Computed values

| Compound | Space group | experiment | Method | D$_{calc}$ [g/cm^3] | avg. NN distance r$_{NN}$ [Å] | a-axis length [Å] | c lattice constant [Å] | Average nearest-neighbor distance at the 6-coordinate Ta site [Å] |
|---|---|---|---|---|---|---|---|---|
| tantalum dioxide | No. 88 | a = 13.32, c = 6.12 Å (diffraction); TaO2 (phase not stated): density = 10 g/cm³ (tetragonal) | r²SCAN | 10.07 | 1.972 | 13.75 | 5.946 | 2.059 |